Sc2Co (space group I4/mcm, #140); r²SCAN0; Sc spin moment 0.45 μB; Co spin moment 1.83 μB
C15 ScNi2; BLYP; Sc spin moment 0.00 μB; Ni spin moment 0.00 μB
C15 ScCo2; RPBE; Sc spin moment 0.29 μB; Co spin moment 1.24 μB
C14 ScFe2 (space group P6_3/mmc, #194); DFT-PBEsol; Sc spin moment 0.28 μB; Fe spin moment 1.47 μB
hexagonal Sc3In (space group P63/mmc); HSEsol; Sc spin moment 0.40 μB [expt.: ordered moment 0.045 μB (for Sc, zero-field magnetization extrapolated to T = 0)]
Sc2Al (space group P6_3/mmc, #194); vdW-DF2; Sc spin moment 0.00 μB
hcp Sc (space group P6_3/mmc, #194); B3LYP; Sc spin moment 0.47 μB